Experimentally, NbB (Cmcm) has a volume of 11.39 Å³/atom (diffraction). B3LYP predicts that CrB-type NbB in Cmcm has a volume per atom of 11.6 Å^3/atom.
Experiment gives HgTe (F-43m) a volume of 33.50 Å³/atom (diffraction). HSEsol predicts that coloradoite (mercury telluride) has a volume per atom of 34.0 Å^3/atom.
Experimentally, YS (Fm-3m) has a volume of 20.65 Å³/atom (diffraction). r2SCAN+rVV10 predicts that rock-salt yttrium monosulfide has a volume per atom of 20.9 Å^3/atom.
As measured, Ba3Ho2P4S16 (Pbcn) has a volume of 24.58 Å³/atom (293 K, diffraction). rev-vdW-DF2 gives Ba₃Ho₂P₄S₁₆ in Pbcn, no. 60 a volume per atom of 24.4 Å^3/atom.
In the lab, YRh2 (Fd-3m) shows a volume of 17.29 Å³/atom (diffraction). DFT-r2SCAN gives YRh2 in Fd-3m a volume per atom of 17.6 Å^3/atom.
When BiVO4 (I41/amd) is measured, the volume is 14.63 Å³/atom (diffraction). AM05 predicts that tetragonal zircon BVO has a volume per atom of 14.3 Å^3/atom.
In the lab, CdCr2S4 (Fd-3m) shows a volume of 19.05 Å³/atom (diffraction). RPBE predicts that spinel CdCr2S4 in Fd-3m has a volume per atom of 20.3 Å^3/atom.
r2SCAN0 predicts that Cr₅Ge₃ in I4/mcm, no. 140 has a volume per atom of 15.9 Å^3/atom.
Measurements on NbF5 (C2/m) find a volume of 14.72 Å³/atom (diffraction). OFR2 predicts that NbF₅ (niobium pentafluoride) in C2/m, no. 12 has a volume per atom of 14.0 Å^3/atom.
In the lab, YB4 (P4/mbm) shows a volume of 10.16 Å³/atom (diffraction). r2SCAN+D3 gives YB₄ (yttrium tetraboride) in P4/mbm, no. 127 a volume per atom of 10.0 Å^3/atom.
Experiment gives Na2Mg(CO3)2 (R-3) a volume of 10.52 Å³/atom (diffraction). DFT (LDA) gives Na2Mg(CO3)2 in R-3 a volume per atom of 9.9 Å^3/atom.
rVV10 gives WB₄ (tungsten tetraboride) in P6₃/mmc, no. 194 a volume per atom of 8.4 Å^3/atom.
Experiment gives K3Nb2AsSe11 (Cc) a volume of 27.76 Å³/atom (diffraction). DFT-r2SCAN gives K₃Nb₂AsSe₁₁ in Cc, no. 9 a volume per atom of 28.9 Å^3/atom.
DFT (LDA) predicts that C15 ScAl₂ in Fd-3m, no. 227 has a volume per atom of 17.2 Å^3/atom.
When TlInSe2 (I4/mcm) is measured, the volume is 27.90 Å³/atom (diffraction). r2SCAN+rVV10, at 300 K with vibrations predicts that tetragonal thallium indium diselenide in I4/mcm, no. 140 has a volume per atom of 28.5 Å^3/atom.
Experimentally, Na3AlF6 (P21/c) has a volume of 11.72 Å³/atom (diffraction). vdW-DF-cx predicts that Na3AlF6 in P21/c has a volume per atom of 12.1 Å^3/atom.